First-principles data

crystal; space group; system; theory; remark; highest Γ-point phonon frequency [cm-1]; observed
NbRh2Zn intermetallic; P4/mmm; -; PET-MAD-S 1.6 (machine-learned potential); without LO-TO splitting; 222; -
MoW3; Immm; +2% biaxial strain in the (010) plane; hybrid DFT (HSE06); without LO-TO splitting; 255; -
cubic double perovskite Sr2AlTaO6; -; under uniaxial strain of -2.4% in the [001] direction; DFT (PBEsol); without LO-TO splitting; 882; -
CsBrF6; R-3m; +2.25% biaxial strain in the (11-20) plane; hybrid DFT (HSE06); without LO-TO splitting; 591; unstrained CsBrF6 (R-3): highest zone-centre phonon = 562 cm⁻¹ (powder, Raman)
Ba2ZrTiS6; Fm-3m; -; DFT (PBEsol); without LO-TO splitting; 451; -
ordered In0.75Al0.25P0.5As0.5; Amm2; under uniaxial strain of +1.5% in the [001] direction; hybrid DFT (HSE06); without LO-TO splitting; 364; -
Hf2PbC MAX phase; -; +1.5% equibiaxial strain in (0001), other strain components zero; DFT (r2SCAN); without LO-TO splitting; 560; -
ZrCoPtZn intermetallic; F-43m; lattice fixed to that of ZrCoNiZn; DFT (PBEsol); without LO-TO splitting; 254; -
TlGaSSe; P6_3mc; -; rVV10; without LO-TO splitting; 267; -
manganese silver fluoride MnAgF6; R-3; lattice fixed to that of ReAgF6; DFT (r2SCAN); "doubtful; without LO-TO splitting"; 577; -
CsCl-type RuAl; -; -; rev-vdW-DF2; without LO-TO splitting; 307; -
BeZnTe2; R3m; +4.5% biaxial strain in the (0001) plane; DFT (PBEsol); without LO-TO splitting; 461; -
InScCu2O2Te2; P4mm; P = 5 GPa; PET-OMat-S (machine-learned potential); without LO-TO splitting; 515; -
CaBeSi2N4; I-4; -; SevenNet-0 (machine-learned potential); without LO-TO splitting; 847; -
B4 ZnO; -; -1.2% (10-10) biaxial strain; hybrid DFT (HSE06); without LO-TO splitting; 554; ZnO (P63mc): highest zone-centre phonon = 552 cm⁻¹ (the silent B1 mode, at 10 K, by inelastic neutron scattering, on a single crystal)
Ti2Ir; I4/mcm; -; DFT (r2SCAN); without LO-TO splitting; 269; -
WNbS2Se2; R3m; -; r²SCAN+rVV10; without LO-TO splitting; 409; -
hafnium titanium sulfide HfTi2S6; P-31m; -0.5% (0001) biaxial strain; vdW-DF-cx; without LO-TO splitting; 352; -
MgZn4Se3Te2; Cm; +1% biaxial strain in the (001) plane; DFT (PBEsol); without LO-TO splitting; 286; -
InGaAlP3; Cc; -; GFN1-xTB (tight binding); without LO-TO splitting; 404; -
BaHfSb2O8; C2/m; lattice fixed to that of BaHfAs2O8; DFT (r2SCAN); without LO-TO splitting; 879; -
BaPtBiO6; P312; -; DFT (PBEsol); without LO-TO splitting; 630; -
4H-SiC; -; P = 2.5 GPa; DFT (PBEsol); without LO-TO splitting; 921; SiC (3-layer polytype, F-43m) at ambient pressure: highest zone-centre phonon = 795 cm⁻¹ (Raman)
NiSiO3; R-3; under uniaxial strain of -0.75% in the [0001] direction; rigid-ion Morse (force field); without LO-TO splitting; 932; -